Calculated properties

C₁₄H₁₀CuN₆O₄ (Cc, No. 9) | r²SCAN+rVV10 | CBM effective mass: 9.40 mₑ
Y₃Fe₈Ni (R3̄m, No. 166) | r2SCAN (remark: metallic, and in good metals electrons carry most of the heat) | bulk modulus divided by modulus of rigidity: 1.96 | longitudinal sound velocity: 5.20 km s⁻¹ | shear wave velocity: 2.87 km s⁻¹ | average speed of sound: 3.19 km s⁻¹ | θD: 381 K | κ_min: 0.97 W m-1 K-1
Ra₃Rh(CN)₃ (P6₃/m, No. 176) | r2SCAN | electric field gradient (EFG) Vzz at radium nuclei: 23.0 ×10²¹ V/m² | EFG asymmetry (Ra): 0.39 | electric field gradient (EFG) Vzz at rhodium nuclei: 8.38 ×10²¹ V/m² | EFG asymmetry (Rh): 0.00 | electric field gradient (EFG) Vzz at carbon nuclei: -5.40 ×10²¹ V/m² | EFG asymmetry (C): 0.15
NiFeTe₃ (P6̄c2, No. 188) | r2SCAN | shortest Ni–Te bond length: 2.64 Å | NN Fe–Fe separation: 2.69 Å
V₄AlSnC₂ (P6̄m2, No. 187) | r2SCAN | electric field gradient (EFG) Vzz at carbon nuclei: 0.09 ×10²¹ V/m² | EFG asymmetry (C): 0.00
ZrTiGa (P4/nmm, No. 129) | r2SCAN | Drude plasma frequency: 3.86 eV | RMS Fermi velocity: 4.01 ×10⁵ m/s | ρλ: 13.8 ×10⁻¹⁶ Ω m² | minimum plasma energy ħω_p: 2.52 eV | highest plasma frequency ωp in any direction: 4.38 eV | ρλ product along the best axis: 10.6 ×10⁻¹⁶ Ω m²
K2MgPd2O6 (C2/m) | r2SCAN | cell volume per atom: 13.5 Å^3/atom
Ba2CuTeO6 (C2/m) | r2SCAN | CBM effective mass: 7.10 mₑ
SrMn3(CO3)4 (R32) | r²SCAN+U | absolute value of eQV_zz/h at the manganese nucleus: 8.13 MHz | highest Mn NQR frequency: 2.24 MHz
CuRuF₅ (Imm2, No. 44) | r2SCAN | density of states at the Fermi energy: 0.38 per eV per atom
PdCrTaO6 (P42nm) | r²SCAN+U | CBM effective mass: 1.20 mₑ
ScMnNiGe2 (I-4m2) | r2SCAN (remark: metallic, and in good metals electrons carry most of the heat) | bulk modulus divided by modulus of rigidity: 2.28 | longitudinal sound velocity: 5.33 km s⁻¹ | shear wave velocity: 2.80 km s⁻¹ | average speed of sound: 3.14 km s⁻¹ | θD: 372 K | κ_min: 0.97 W m-1 K-1
Ta7W (R-3m) | r2SCAN | average Bader volume of Ta: 17.4 Å3 | average Bader volume of W: 19.9 Å3
Ti₃Rh₃Ge₂Si (P6̄2m, No. 189) | r2SCAN | electric field gradient (EFG) Vzz at germanium nuclei: -1.57 ×10²¹ V/m² | EFG asymmetry (Ge): 0.00 | absolute value of eQV_zz/h at the germanium nucleus: 7.43 MHz | highest Ge NQR frequency: 1.24 MHz | electric field gradient (EFG) Vzz at silicon nuclei: -2.82 ×10²¹ V/m² | EFG asymmetry (Si): 0.00
Ba₃Zn₄ (Cmcm, No. 63) | r2SCAN | number of electrons in occupied 5p states per Ba atom: 6.0 | occupied Ba 5p band center relative to the Fermi level: -14.27 eV | number of electrons in occupied 3d states per Zn atom: 10 | occupied Zn 3d band center relative to the Fermi level: -7.29 eV
La₃GdHf₄O₁₄ (R3̄m, No. 166) | r²SCAN shifted to the HSE06 gap | refractive index n (λ → ∞): 1.99 | ε_inf: 3.96 | n(589 nm): 2.02 | Δn (long-wavelength limit): 0.003 | birefringence (λ = 589 nm): 0.003 | Vd: 48
ordered K₀.₅Na₀.₅F (R3̄m, No. 166) | r2SCAN | electron effective mass in the ab plane: 0.55 mₑ | electron effective mass along the c axis: 0.59 mₑ
Bi2MgTe4 (R-3m) | r²SCAN+rVV10 | absolute value of eQV_zz/h at the magnesium nucleus: 0.486 MHz | highest Mg NQR frequency: 0.146 MHz
β-tricalcium dinitride | r2SCAN | elastic stiffness constant C11: 141 GPa | elastic stiffness constant C12: 60.9 GPa | elastic stiffness constant C13: 42.8 GPa | elastic stiffness constant C33: 123 GPa | elastic stiffness constant C44: 41.0 GPa | elastic stiffness constant C14: 5.5 GPa
Ca2FeNi3P4 (P-4m2) | r2SCAN | Drude plasma frequency: 2.53 eV | RMS Fermi velocity: 2.77 ×10⁵ m/s | ρλ: 25.8 ×10⁻¹⁶ Ω m² | minimum plasma energy ħω_p: 0.92 eV | highest plasma frequency ωp in any direction: 3.03 eV | ρλ product along the best axis: 18.7 ×10⁻¹⁶ Ω m²
V₆MnNi (Pm3̄, No. 200) | r2SCAN | local magnetic moment on V: 0.27 μB | local magnetic moment on Mn: -2.17 μB | local magnetic moment on Ni: 0.13 μB
Sb4Se3S3 (Pmc21) | HSE06 | calculated energy gap: 1.49 eV [experiment: Sb4Se3S3 (alloy, Pnma): band gap 1.33 eV (nanostructure, optical absorption)]
Ba₇Al₁₀ (R3̄m, No. 166) | r2SCAN | μ_0M_s: 0.016 T | electron spin polarisation at εF: 10 %
C₉H₂₀Cl₂N₂O₅Pt (P1̄, No. 2) | r²SCAN+rVV10 | cohesive energy including spin-orbit coupling: 4.25 eV atom⁻¹
CoSe (Pmmn) | r²SCAN+rVV10 | Drude plasma frequency: 1.60 eV | RMS Fermi velocity: 2.10 ×10⁵ m/s | ρλ: 42.6 ×10⁻¹⁶ Ω m² | minimum plasma energy ħω_p: 1.19 eV | highest plasma frequency ωp in any direction: 2.03 eV | ρλ product along the best axis: 27.8 ×10⁻¹⁶ Ω m²
PdTh₂Se₄ (Fdd2, No. 43) | r²SCAN+rVV10 | number of electrons in occupied 4d states per Pd atom: 9.2 | centroid of the occupied Pd 4d PDOS (E_VBM = 0): -2.01 eV | number of electrons in occupied 6d states per Th atom: 2.3 | number of electrons in occupied 5f states per Th atom: 0.6 | centroid of the occupied Th 5f PDOS (E_VBM = 0): -1.91 eV | number of electrons in occupied 4p states per Se atom: 4.4
Nb₆WRh (I4/mmm, No. 139) | r2SCAN | number of electrons in occupied 4d states per Nb atom: 4.2 | occupied Nb 4d band center relative to the Fermi level: -2.09 eV | number of electrons in occupied 5d states per W atom: 5.0 | occupied W 5d band center relative to the Fermi level: -2.15 eV | number of electrons in occupied 4d states per Rh atom: 8.1 | occupied Rh 4d band center relative to the Fermi level: -3.39 eV
HfTaGe (Pnma, No. 62) | r2SCAN | (ρλ)_max (worst transport axis): 32.6 ×10⁻¹⁶ Ω m²
K₄P₂S₆ (P2₁/c, No. 14) | r²SCAN+rVV10 | shortest P–S bond length: 2.01 Å | shortest K–S bond length: 3.12 Å
TiFe₄Si₂ (P4₂/mnm, No. 136) | r2SCAN | 3d-projected local density of states at the Fermi level per eV per titanium atom: 0.65 | 3d-projected local density of states at the Fermi level per eV per iron atom: 0.73 | 3p-projected local density of states at the Fermi level per eV per silicon atom: 0.18
ZrCuP (I4/mmm, No. 139) | r2SCAN | (ρλ)_max (worst transport axis): 23.0 ×10⁻¹⁶ Ω m²
Ta₃Se₄S₂ (P3m1, No. 156) | HSE06 | magnitude of the largest Ta magnetic moment within atomic spheres: 0.47 μB